Calculated properties

Compound & Space group & System & experiment & Functional & Remark & Result \\
\hline
YNi4B & P6/mmm & - & - & DFT-LDA & - & density of electronic states g(E) within roughly 0.4 eV on either side of the Fermi level 0.586 states/eV per atom \\
orthorhombic Cu$_{2}$GeSe$_{3}$ & #44 & Si$_\text{Cu}$, 1 of 10 replaced & - & SG4 & doubtful: the average over energy may be far from the value at the Fermi level itself, and can even change the other way & density of electronic states g(E) within roughly 0.4 eV on either side of the Fermi level 0.200 states/eV per atom \\
Ni$_{3}$ZnAl$_{2}$ & #123 & Pb$_\text{Al}$, 1 of 8 replaced & - & GAM & - & density of electronic states g(E) within roughly 0.4 eV on either side of the Fermi level 0.519 states/eV per atom \\
Y3PtPd2In3 & P31m & neutral Y vacancy, 27-atom cell & - & GGA-PBEsol & - & density of electronic states g(E) within roughly 0.4 eV on either side of the Fermi level 0.635 states/eV per atom \\
URhSn & #189 & - & ordered moment 2.1 μB (for U, by neutron scattering) & GGA-PBEsol & - & density of electronic states g(E) within roughly 0.4 eV on either side of the Fermi level 1.935 states/eV per atom; spin polarization P close to the Fermi level 78.97 %; highest spin moment of any atom 1.899 Bohr magnetons \\
Zr$_{6}$RuSi$_{2}$ & #189 & - & - & r²SCAN & - & density of electronic states g(E) within roughly 0.4 eV on either side of the Fermi level 0.955 states/eV per atom; isotropic shear modulus μ (Hill approximation) 45.33 GPa; VRH-averaged elastic modulus E 121.5 GPa; C$_{11}$ 197.4 GPa; C$_{12}$ 73.24 GPa; C$_{13}$ 117.2 GPa \\
Ca$_{2}$Pd$_{3}$Al$_{4}$Ge & #115 & Sr$_\text{Ca}$, 1 of 8 replaced & - & GGA-PBEsol & - & density of electronic states g(E) within roughly 0.4 eV on either side of the Fermi level 0.454 states/eV per atom \\
B35 FeGe & - & Ta$_\text{Ge}$ (site 2 of 2), 1 of 18 replaced & - & HSE & - & density of electronic states g(E) within roughly 0.4 eV on either side of the Fermi level 0.329 states/eV per atom; spin polarization P close to the Fermi level -2.85 %; M$_{tot}$ per cell 43.73 Bohr magnetons; highest spin moment of any atom 2.675 Bohr magnetons \\